[HSE] ilmenite-type CaPbO3 (R-3): calculated smallest direct gap = 3.06 eV, calculated energy gap including spin-orbit interaction = 2.84 eV
[r²SCAN] AgBe2AlS4 (silver beryllium aluminum sulfide) (I-4, #82), (101) surface: surface energy σ = 0.84 J/m^2
[r²SCAN] Sc2Zr2Tl2C3 (scandium zirconium thallium carbide) (P-3m1, #164): enthalpy of formation = -0.73 eV/atom
[BEEF-vdW] Ti3Os5Ge2 (titanium osmium germanide) (R-3m, #166): magnetization M = 0.00 Bohr magnetons per atom
[HSE] NiAs-type magnesium telluride: volume per atom = 26.1 Å³ per atom; vs expt.: MgTe (P63mc): volume = 32.42 Å³/atom (diffraction)
[r²SCAN] Ta6In3C4 (P-6m2): enthalpy of formation = -0.52 eV/atom
[r²SCAN] Al38VN39 (aluminum vanadium nitride) (Cm, #8): volume per atom = 10.4 Å³ per atom
[r²SCAN+rVV10] LiSr3AlSb2Se2 (P2/m): magnetization M = 0.00 Bohr magnetons per atom
[r²SCAN] Ir3AuSn4 (Pmn21): K0 = 148 GPa
[derived from a search for surface states (r²SCAN)] InGaAl2Te6 (P21): semilocal Eg(surface)/Eg(bulk) = 98 %
[r²SCAN] Sc4O5 (scandium oxide) (I4/m, #87), NM calculation: rigidity modulus = 103 GPa, tensile modulus = 258 GPa
[r²SCAN+rVV10] CsMgAlTe3 (cesium magnesium aluminum telluride) (C2/c, #15): density = 4.20 g/cm3, decomposition energy (negative if stable) = 2 meV/atom, energy of cohesion = 3.32 eV/atom
[the study of doping limits (r²SCAN, against HSE06's band edges)] KIn6SbAs4Te2 (P-4m2, #115): Fermi-level limit for hole doping, measured upward from the top of the valence band = 0.20 eV, EC − EF at the n-type doping limit = -0.89 eV
[r²SCAN] TiRuO4 (Cmmm), (010) surface: H adsorption energy (r2SCAN) = -1.08 eV
[r²SCAN+rVV10] Cd14GeSe16 (I-42m, #121): volume per atom = 28.1 Å³ per atom
[r²SCAN+rVV10] Ac4TeSeS4 (P2/m, #10): enthalpy of formation = -2.42 eV/atom
[HSE] HfZr2N4 (hafnium zirconium nitride) (Cmcm, #63): magnetization M = 0.00 Bohr magnetons per atom
[r²SCAN] CaGdSc4O8 (calcium gadolinium scandium oxide) (Pmn2_1, #31): volume per atom = 11.8 Å³ per atom
[r²SCAN] LuGa2 (Imma): calculated energy band gap = 0.00 eV
[r²SCAN+rVV10] In23MoSe30S6 (Cm, #8), (001) surface: surface energy σ = 0.44 J/m^2
[r²SCAN with independent particles and HSE06's gap] Ruddlesden-Popper distrontium titanate (I4/mmm, #139), gap: HSE06, wavelength: 589, thickness: 500: α(589 nm) = 0.00 per μm, theoretical maximum solar cell efficiency for a film 500 nm thick = 0.2 %, high-frequency dielectric constant ε∞ in the independent-particle approximation = 4.21, reciprocal dispersive power = 24.1; vs expt.: electronic permittivity = 4.5 (powder, infrared reflectivity fit)
[optB86b-vdW] ordered GeTe0.5Se0.5 (Pmc2_1, #26): density = 5.69 g/cm3
[r²SCAN] Hf2Zr2TiC3N2 (C2/m, #12): density = 9.05 g/cm3, decomposition energy (negative if stable) = 41 meV/atom, energy of cohesion = 7.53 eV/atom, density of states at the Fermi level = 0.23 per eV per atom
[r²SCAN] Sr5Ir4As4Br2F4 (I4/mmm, #139): magnetization M = 0.00 Bohr magnetons per atom
[r²SCAN] YHf2ZrN5 (yttrium hafnium zirconium nitride) (Cmcm, #63), (130) surface: valence band maximum below the vacuum level = 3.67 eV
[r²SCAN+rVV10] KGaSb4Si2Se12 (P-42c, #112): magnetization M = 0.00 Bohr magnetons per atom
[GGA-PBEsol] CaZrGe (P4/nmm): calculated energy band gap = 0.00 eV
[r²SCANh] La16CuIr7O48 (P-1): calculated energy band gap = 0.85 eV
[r²SCAN+U] Ba16Cu7ThHfTe7O48 (P4/mmm, #123): density = 6.97 g/cm3
[the RPA on the volume (on r²SCAN's orbitals)] ZrAs2O7 (P21): V0 (RPA) = 14.37 Å³ per atom
[r²SCAN] CrMn4Si2 (chromium manganese silicide) (P4/nmm, #129): K0 = 128 GPa
[r²SCAN] YZrWOs3 (P63mc), (11-20) surface: surface energy σ = 2.51 J/m^2